Computed values

## HfSi$_{4}$TaTi$_{2}$ in Pmmm, at 12 GPa
DFT (LDA) results
density of states within about 0.2 eV of the Fermi level: 0.509 states/eV per atom

## 2H-silver nickelate in P6$_{3}$/mmc
DFT (r2SCAN) results
density of states within about 0.2 eV of the Fermi level: 0.408 states/eV per atom
spin polarisation near the Fermi level: 100 %
largest spin moment on one atom: 0.983 μB
experimental value: AgNiO2 (2H hexagonal, charge-ordered sqrt3 x sqrt3 cell, P6322): ordered moment = 1.522 μB (for Ni, 4 K, neutron powder diffraction)

## Al$_{2}$C$_{3}$Nb$_{5}$ in R$\bar{3}$m
DFT (PBEsol) results
density of states within about 0.2 eV of the Fermi level: 0.305 states/eV per atom

## ordered Ta$_{0.75}$Nb$_{0.25}$C in Cmmm, -3% uniaxial strain along [001]
DFT (PBEsol) results
density of states within about 0.2 eV of the Fermi level: 0.330 states/eV per atom

## CdO$_{2}$Sn in P4/nmm, on the lattice of MgSnO2
DFT (LDA) results
density of states within about 0.2 eV of the Fermi level: 0.183 states/eV per atom

## Zr2Al in I4/mcm, +1.6% biaxial strain in the (001) plane
DFT (PBEsol) results
density of states within about 0.2 eV of the Fermi level: 1.066 states/eV per atom
energy relative to the unstrained cell: 3.383 meV/atom
mean in-plane stress, positive in tension: 1.656 GPa

## face-centered cubic cobalt, -2.4% biaxial strain in the (001) plane
DFT (r2SCAN) results
density of states within about 0.2 eV of the Fermi level: 0.672 states/eV per atom
mean Fermi velocity: 5.257 10⁵ m/s
spin polarisation near the Fermi level: -63.07 %
largest spin moment on one atom: 1.879 μB
energy relative to the unstrained cell: 11.80 meV/atom
mean in-plane stress, positive in tension: -7.108 GPa
experimental value: Co (cubic close-packed (fcc), nanocrystalline, Fm-3m): ordered moment = 1.8 μB (film, 21.6 nm, for Co, 300 K, SQUID magnetometry)

## BaLaTi2O6 in Fm-3m, +1.12% shear strain between [001] and [110]
DFT (r2SCAN) results
density of states within about 0.2 eV of the Fermi level: 0.271 states/eV per atom
energy relative to the unstrained cell: 0.507 meV/atom
shear stress: 1.166 GPa

## CuRuTi$_{2}$ in P4/mmm, on the lattice of RuCuAl2
rev-vdW-DF2 results
density of states within about 0.2 eV of the Fermi level: 0.900 states/eV per atom
mean Fermi velocity: 2.727 10⁵ m/s

## Mn$_{6}$O in P$\bar{3}$1m
WC results
density of states within about 0.2 eV of the Fermi level: 1.152 states/eV per atom

## Pd2Si in P63/mmc
DFT (r2SCAN) results
density of states within about 0.2 eV of the Fermi level: 0.411 states/eV per atom

## CHfNTi in P4/mmm, +0.75% biaxial strain in the (001) plane
DFT (PBEsol) results
density of states within about 0.2 eV of the Fermi level: 0.296 states/eV per atom
mean Fermi velocity: 6.655 10⁵ m/s

## HfS$_{2}$ (hafnium disulfide) in P6$_{3}$/mmc
DFT (LDA) results
remark: doubtful
density of states within about 0.2 eV of the Fermi level: 0.135 states/eV per atom

## BiMn$_{2}$O$_{6}$Sr in I4mm, spins alternating (101) planes
DFT (r2SCAN) results
density of states within about 0.2 eV of the Fermi level: 0.145 states/eV per atom
spin polarisation near the Fermi level: 99.98 %
largest spin moment on one atom: 3.095 μB

## NbRu$_{3}$Si$_{3}$Zr$_{2}$ in Amm2, -3% uniaxial strain along [010]
DFT (PBE) results
density of states within about 0.2 eV of the Fermi level: 0.591 states/eV per atom

## AsCd$_{2}$I in P$\bar{6}$m2
DFT (LDA) results
density of states within about 0.2 eV of the Fermi level: 0.253 states/eV per atom
mean Fermi velocity: 5.349 10⁵ m/s

## δ-titanium nitride
SCAN results
density of states within about 0.2 eV of the Fermi level: 0.406 states/eV per atom
mean Fermi velocity: 7.349 10⁵ m/s

## ordered Cd$_{0.5}$Hg$_{0.5}$Te in P$\bar{6}$m2, at 2 GPa
RPBE results
remark: doubtful
density of states within about 0.2 eV of the Fermi level: 0.235 states/eV per atom

## S$_{2}$Se$_{2}$SnZr in Cm, -2.4% biaxial strain in the (100) plane
DFT (PBE) results
density of states within about 0.2 eV of the Fermi level: 0.133 states/eV per atom

## Ru$_{2}$TaTi in P2/m, on the lattice of TiTaAl2
DFT (PBE) results
density of states within about 0.2 eV of the Fermi level: 1.139 states/eV per atom
mean Fermi velocity: 2.983 10⁵ m/s

## N$_{2}$ScTi in P4/mmm, at 5 GPa
DFT (PBEsol) results
density of states within about 0.2 eV of the Fermi level: 0.280 states/eV per atom
mean Fermi velocity: 6.757 10⁵ m/s

## antiperovskite AlCGd$_{3}$, +0.5% biaxial strain in the (001) plane
revPBE results
density of states within about 0.2 eV of the Fermi level: 0.515 states/eV per atom
spin polarisation near the Fermi level: -26.76 %
largest spin moment on one atom: 7.210 μB

## Fe$_{3}$Mn$_{3}$Pd in R3
DFT (PBE) results
remark: doubtful
density of states within about 0.2 eV of the Fermi level: 1.384 states/eV per atom

## NbO$_{4}$V in I$\bar{4}$m2, +1% biaxial strain in the (001) plane
DFT (PBE) results
density of states within about 0.2 eV of the Fermi level: 0.607 states/eV per atom
spin polarisation near the Fermi level: 90.80 %
largest spin moment on one atom: 1.633 μB

## WNbS4, sheet
GFN1-xTB (tight binding) results
density of states within about 0.2 eV of the Fermi level: 0.770 states/eV per atom

## NaCl-type tin arsenide
PW91 results
remark: doubtful
density of states within about 0.2 eV of the Fermi level: 0.349 states/eV per atom

## V$_{3}$Si (trivanadium silicide) in Pm$\bar{3}$n, on the lattice of Cr3Si
DFT (PBE) results
density of states within about 0.2 eV of the Fermi level: 1.390 states/eV per atom

## MoSe$_{4}$Ta, two-dimensional (2D) nanosheet, +3% uniaxial strain in its plane, at right angles to a shortest lattice vector
DFT (PBE) results
density of states within about 0.2 eV of the Fermi level: 0.546 states/eV per atom
energy relative to the unstrained cell: 8.746 meV/atom
uniaxial stress, positive in tension: 2.675 N/m

## ZrTi3N4 in Cmmm, +1.6% biaxial strain in the (001) plane, other dimensions held
DFT (r2SCAN) results
density of states within about 0.2 eV of the Fermi level: 0.432 states/eV per atom
energy relative to the unstrained cell: 10.38 meV/atom
mean in-plane stress, positive in tension: 10.11 GPa

## WC-type zirconium monotelluride, +1.5% biaxial strain in the (0001) plane, other dimensions held
DFT (LDA) results
remark: doubtful
density of states within about 0.2 eV of the Fermi level: 0.165 states/eV per atom

## Fe$_{7}$W in Im$\bar{3}$m
DFT (PBE) results
density of states within about 0.2 eV of the Fermi level: 0.580 states/eV per atom
spin polarisation near the Fermi level: 10.17 %
largest spin moment on one atom: 2.401 μB

## FeTi in Pm$\bar{3}$m
DFT (PBE) results
remark: doubtful
density of states within about 0.2 eV of the Fermi level: 0.279 states/eV per atom